CsCuSe in Cmcm, +1.2% uniaxial strain along [100] / HSE06 (remark: without LO-TO splitting) / highest-frequency Γ mode without LO–TO splitting: 325 cm^-1
BaZrO₃ in I4/mcm, tetragonal, +1.5% shear strain between [110] and [001] / PBEsol (remark: without LO-TO splitting) / highest-frequency Γ mode without LO–TO splitting: 788 cm^-1; vs expt.: unstrained BaZrO3 (cubic perovskite, Pm-3m): highest zone-centre phonon = 520 cm⁻¹ (ceramic, IR spectroscopy)
InSbSe₃ in Cmc2₁, orthorhombic / PET-OMat-S+D3(BJ) (machine-learned potential) (remark: without LO-TO splitting) / highest-frequency Γ mode without LO–TO splitting: 220 cm^-1
Mg2SeTe in R-3m / PBEsol (remark: without LO-TO splitting) / highest-frequency Γ mode without LO–TO splitting: 303 cm^-1